| Formula | Space group | Functional | Result | measured |
|---|---|---|---|---|
| CsCl-type AgZn | - | LDA | second-order elastic constant C44 69.62 GPa; Hill-averaged Poisson ratio 0.395 | C44 = 54.8 GPa (ultrasonic pulse-echo data of Matsuo 1980) |
| TlGa3AlAs5 | R3m | PET-MAD-S 1.6+D3(BJ) (machine-learned potential) | second-order elastic constant C44 30.15 GPa; Hill-averaged Poisson ratio 0.266; longitudinal sound speed in the polycrystalline material 4.375 km s⁻¹; transverse elastic wave velocity in the polycrystal 2.470 km s⁻¹; Debye temperature derived from elastic moduli 283.8 K | - |